Computed values

compound, symmetry, system, theory, remark, result, experiment
In2GaAlP3Sb, Cm, "+2% biaxial strain in the (001) plane, other dimensions held", r²SCAN, -, lowest optical-branch frequency at the BZ center (negative for an imaginary mode) 64.99 cm^-1, -
BaCu2, P6/mmm, -, HSE06, -, lowest optical-branch frequency at the BZ center (negative for an imaginary mode) 96.29 cm^-1, -
Ag2MgSiSe4, I-4, -, PET-MAD-S 1.6 (machine-learned potential), -, lowest optical-branch frequency at the BZ center (negative for an imaginary mode) 23.16 cm^-1, -
Ag2RaCl6, Immm, -, r²SCAN, -, lowest optical-branch frequency at the BZ center (negative for an imaginary mode) 40.04 cm^-1, -
MgBa2F6, I4/mmm, +1.5% biaxial strain in the (001) plane, r²SCAN, -, lowest optical-branch frequency at the BZ center (negative for an imaginary mode) 78.64 cm^-1; average ε_∞ 2.389; orientationally averaged refractive index in the long-wavelength limit 1.546; double refraction (n_e − n_o) -0.014, -
Ga3In3P4Sb2, P3m1, -, PET-OMat-S (machine-learned potential), -, lowest optical-branch frequency at the BZ center (negative for an imaginary mode) 27.20 cm^-1, -
Sn3TeSe8, R-3m, -, rVV10, -, lowest optical-branch frequency at the BZ center (negative for an imaginary mode) 45.99 cm^-1, -
Pt2WV, Cmmm, -, PBEsol, -, lowest optical-branch frequency at the BZ center (negative for an imaginary mode) 82.71 cm^-1; dimensionless electron–phonon coupling λ_el-ph 0.501; electron mean free path λ (300 K) 5.373 nm, -
stannite-type copper cadmium tin selenide, -, -, r²SCAN, -, "lowest optical-branch frequency at the BZ center (negative for an imaginary mode) 47.89 cm^-1; lattice thermal conductivity at 300 K, averaged over x, y and z 5.503 W/(m·K); κ_L perpendicular to c at 300 K 5.721 W/(m·K); lattice contribution to the c-axis thermal conductivity at 300 K 5.066 W/(m·K); isotropic average of the lattice thermal conductivity tensor at 300 K in the absence of isotopic disorder 5.554 W/(m·K)", "thermal conductivity = 1.01 W/(m K), thermal conductivity = 2.9 W/(m K) (polycrystal, 295 K, laser flash)"
α-silver aluminate, -, at 6 GPa, PBEsol, -, "lowest optical-branch frequency at the BZ center (negative for an imaginary mode) 95.83 cm^-1; lattice thermal conductivity at 300 K, averaged over x, y and z 57.97 W/(m·K); κ_L perpendicular to c at 300 K 62.52 W/(m·K); lattice contribution to the c-axis thermal conductivity at 300 K 48.87 W/(m·K); isotropic average of the lattice thermal conductivity tensor at 300 K in the absence of isotopic disorder 58.75 W/(m·K)", -
Mn2SnSe4, Cmmm, on the lattice of Mn2SnS4, PBEsol, -, lowest optical-branch frequency at the BZ center (negative for an imaginary mode) 60.49 cm^-1, -
AgAuSb4, P2/m, -, r²SCAN, -, lowest optical-branch frequency at the BZ center (negative for an imaginary mode) 58.33 cm^-1, -
Ga4AsSb3, Pmm2, -, r²SCAN, -, lowest optical-branch frequency at the BZ center (negative for an imaginary mode) 56.14 cm^-1, -
PdSrH6, R-3m, -, MACE-MPA-0 (machine-learned potential), -, lowest optical-branch frequency at the BZ center (negative for an imaginary mode) 69.93 cm^-1, -
FeVSb, F-43m, at 2.5 GPa, MACE-MPA-0 (machine-learned potential), -, lowest optical-branch frequency at the BZ center (negative for an imaginary mode) 190.7 cm^-1, -
TaSe2, R-3m, "+3% biaxial strain in the (0001) plane, other dimensions held", optB88-vdW, -, lowest optical-branch frequency at the BZ center (negative for an imaginary mode) 128.3 cm^-1, -
MgCa2S3, Cc, -, PBEsol, -, lowest optical-branch frequency at the BZ center (negative for an imaginary mode) 47.84 cm^-1; average ε_∞ 3.887; orientationally averaged refractive index in the long-wavelength limit 1.971, -
L12 Ni3Mn, Pm-3m, -2% uniaxial strain along [110], PBEsol, -, lowest optical-branch frequency at the BZ center (negative for an imaginary mode) 220.8 cm^-1, -
YLaRbKTe4, P2/m, "+1.6% biaxial strain in the (001) plane, other dimensions held", SOGGA, -, lowest optical-branch frequency at the BZ center (negative for an imaginary mode) 44.78 cm^-1, -
Ag2Te (silver telluride), P63/mmc, -, PBEsol, -, lowest optical-branch frequency at the BZ center (negative for an imaginary mode) 22.66 cm^-1, -
half-Heusler HfCoBi, F-43m, -, PBEsol, -, "lowest optical-branch frequency at the BZ center (negative for an imaginary mode) 151.1 cm^-1; average ε_∞ 19.83; lattice thermal conductivity at 300 K, averaged over x, y and z 20.16 W/(m·K); isotropic average of the lattice thermal conductivity tensor at 300 K in the absence of isotopic disorder 20.25 W/(m·K); orientationally averaged refractive index in the long-wavelength limit 4.453; double refraction (n_e − n_o) 0.000", -
ZnMgCs2STe2, Cm, -, PET-OMAD-S (machine-learned potential), -, lowest optical-branch frequency at the BZ center (negative for an imaginary mode) 42.95 cm^-1, -
AlInY2S6, R3, -, r²SCAN, -, lowest optical-branch frequency at the BZ center (negative for an imaginary mode) 80.00 cm^-1; average ε_∞ 6.568; orientationally averaged refractive index in the long-wavelength limit 2.563; double refraction (n_e − n_o) -0.005, -
RuCo2Si2, I4/mmm, +2% biaxial strain in the (001) plane, PET-OMat-S (machine-learned potential), -, lowest optical-branch frequency at the BZ center (negative for an imaginary mode) -66.01 cm^-1, -
Al3InGd, I4mm, -, SevenNet-l3i5 (machine-learned potential), not the ground state, lowest optical-branch frequency at the BZ center (negative for an imaginary mode) -62.50 cm^-1, -
SnInCo2Fe8, I4/mmm, -, r²SCAN, -, lowest optical-branch frequency at the BZ center (negative for an imaginary mode) 95.23 cm^-1, -
Ti3HfN2, Imma, -, HSE06, -, lowest optical-branch frequency at the BZ center (negative for an imaginary mode) 53.37 cm^-1, -
V2ZrB6, P6/mmm, -, PBEsol, -, lowest optical-branch frequency at the BZ center (negative for an imaginary mode) 254.6 cm^-1; phonon contribution to the basal-plane electrical resistivity at 300 K 10.86 μΩ-cm; c-axis resistivity due to electron-phonon scattering at 300 K 9.400 μΩ-cm; dimensionless electron–phonon coupling λ_el-ph 0.291; electron mean free path λ (300 K) 10.03 nm, -
CuPtMo6, Pm-3, -, PET-OMAD-S (machine-learned potential), -, lowest optical-branch frequency at the BZ center (negative for an imaginary mode) 103.5 cm^-1, -
B19 VPt, Pmma, +1.6% uniaxial strain along [010], HSE06, -, lowest optical-branch frequency at the BZ center (negative for an imaginary mode) -97.28 cm^-1, -
MgInBr2Cl, P4/mmm, +2% uniaxial strain along [110], SevenNet-0 (machine-learned potential), -, lowest optical-branch frequency at the BZ center (negative for an imaginary mode) -50.48 cm^-1, -
Mg2Zn3S5, I-4m2, -, PBEsol, -, lowest optical-branch frequency at the BZ center (negative for an imaginary mode) 55.78 cm^-1; average ε_∞ 5.239; orientationally averaged refractive index in the long-wavelength limit 2.289; double refraction (n_e − n_o) -0.036, -